[PET-OMAD-S (machine-learned potential)] Hf5SnN8 [F-43m]: longitudinal wave speed cL in a polycrystal = 5.966 km/s, polycrystalline shear wave velocity = 3.312 km/s, θD from elastic constants = 466.9 K
[GGA-PBEsol] FeCo6Ga3 [P21/m]: longitudinal wave speed cL in a polycrystal = 5.772 km/s, polycrystalline shear wave velocity = 2.896 km/s, θD from elastic constants = 431.9 K
[r²SCAN] Y₄P₃Bi [Pm3̄m, No. 221]: longitudinal wave speed cL in a polycrystal = 5.287 km/s, polycrystalline shear wave velocity = 3.158 km/s, θD from elastic constants = 355.3 K
[MACE-MPA-0 (machine-learned potential)] Ba3GaO [Pm-3m]: longitudinal wave speed cL in a polycrystal = 3.260 km/s, polycrystalline shear wave velocity = 1.841 km/s, θD from elastic constants = 190.6 K
[r²SCAN] CsMg2Cd2As3 [Pmmm]: longitudinal wave speed cL in a polycrystal = 3.412 km/s, polycrystalline shear wave velocity = 1.985 km/s, θD from elastic constants = 217.3 K
[MACE-MPA-0 (machine-learned potential)] NbWCo₄ [F4̄3m, No. 216]: longitudinal wave speed cL in a polycrystal = 5.548 km/s, polycrystalline shear wave velocity = 2.733 km/s, θD from elastic constants = 395.1 K
[GGA-PBEsol] TiMnAu₆ [C2/m, No. 12]: longitudinal wave speed cL in a polycrystal = 3.731 km/s, polycrystalline shear wave velocity = 1.648 km/s, θD from elastic constants = 217.8 K
[GGA-PBEsol] TiRh₃B [Pm3̄m, No. 221]: longitudinal wave speed cL in a polycrystal = 6.416 km/s, polycrystalline shear wave velocity = 3.391 km/s, θD from elastic constants = 479.5 K
[GGA-PBEsol] CoPt₂Cu [P4/mmm, No. 123]: longitudinal wave speed cL in a polycrystal = 4.812 km/s, polycrystalline shear wave velocity = 2.516 km/s, θD from elastic constants = 355.5 K
[vdW-DF2] cubic BaSnO3 [Pm-3m], at 2 GPa: longitudinal wave speed cL in a polycrystal = 6.030 km/s, polycrystalline shear wave velocity = 3.590 km/s, θD from elastic constants = 478.1 K; vs observed: BaSnO3 (Pm-3m) at ambient pressure: transverse speed of sound 3.814 km/s (polycrystal, 95% dense, ultrasonic pulse-echo); BaSnO3 (cubic, Pm-3m) at ambient pressure: longitudinal speed of sound 6373 m/s (ceramic, about 95% dense, ultrasonic pulse-echo), Debye temperature 497 K (single crystal, calorimetric)
[rev-vdW-DF2] MgCdPb₂O₄ [Pmm2, No. 25]: longitudinal wave speed cL in a polycrystal = 2.452 km/s, polycrystalline shear wave velocity = 1.277 km/s, θD from elastic constants = 163.8 K
[PET-MAD-S 1.6 (machine-learned potential)] Li3Sn [Fm-3m]: longitudinal wave speed cL in a polycrystal = 3.969 km/s, polycrystalline shear wave velocity = 2.249 km/s, θD from elastic constants = 286.2 K
[LDA] manganese monogermanide [Pm3̄m, No. 221] (remark: doubtful: the cell is unstable against strain in DFT): longitudinal wave speed cL in a polycrystal = 5.467 km/s, polycrystalline shear wave velocity = 2.429 km/s, θD from elastic constants = 358.6 K
[PET-OMat-S (machine-learned potential)] TiFe₄In [F4̄3m, No. 216]: longitudinal wave speed cL in a polycrystal = 5.096 km/s, polycrystalline shear wave velocity = 3.130 km/s, θD from elastic constants = 432.3 K
[PET-OMat-S (machine-learned potential)] Nb7Ni [Im-3m], on the lattice of V7Ni: longitudinal wave speed cL in a polycrystal = 7.872 km/s, polycrystalline shear wave velocity = 3.360 km/s, θD from elastic constants = 480.1 K
[LDA] Sr₃SnSe [Pm3̄m, No. 221]: longitudinal wave speed cL in a polycrystal = 3.951 km/s, polycrystalline shear wave velocity = 2.263 km/s, θD from elastic constants = 226.0 K
[SevenNet-0 (machine-learned potential)] Be₃HgSe₄ [P4̄3m, No. 215]: longitudinal wave speed cL in a polycrystal = 4.276 km/s, polycrystalline shear wave velocity = 2.125 km/s, θD from elastic constants = 259.3 K
[PET-OMAD-S (machine-learned potential)] Cu₄Cd₃GeBi₄ [P4̄3m, No. 215]: longitudinal wave speed cL in a polycrystal = 3.052 km/s, polycrystalline shear wave velocity = 1.311 km/s, θD from elastic constants = 158.0 K
[PET-MAD-S 1.6 (machine-learned potential)] NaCaP [F4̄3m, No. 216]: longitudinal wave speed cL in a polycrystal = 6.123 km/s, polycrystalline shear wave velocity = 3.665 km/s, θD from elastic constants = 409.2 K
[SevenNet-0 (machine-learned potential)] Pd₇Cu [Fm3̄m, No. 225]: longitudinal wave speed cL in a polycrystal = 4.423 km/s, polycrystalline shear wave velocity = 1.889 km/s, θD from elastic constants = 257.3 K
[PET-MAD-S 1.6 (machine-learned potential)] potassium hexafluoropalladate(IV) [Fm3̄m, No. 225]: longitudinal wave speed cL in a polycrystal = 3.302 km/s, polycrystalline shear wave velocity = 1.759 km/s, θD from elastic constants = 235.9 K
[GGA-PBEsol] FeNi5Al [P4/mmm] (remark: not the ground state): longitudinal wave speed cL in a polycrystal = 5.792 km/s, polycrystalline shear wave velocity = 2.908 km/s, θD from elastic constants = 427.5 K
[MACE-MPA-0 (machine-learned potential)] BaSrYFeO₆ [F4̄3m, No. 216]: longitudinal wave speed cL in a polycrystal = 5.715 km/s, polycrystalline shear wave velocity = 3.070 km/s, θD from elastic constants = 422.4 K
[PET-OMat-S (machine-learned potential)] Na3ReH6 [Fm-3m]: longitudinal wave speed cL in a polycrystal = 3.926 km/s, polycrystalline shear wave velocity = 1.821 km/s, θD from elastic constants = 266.3 K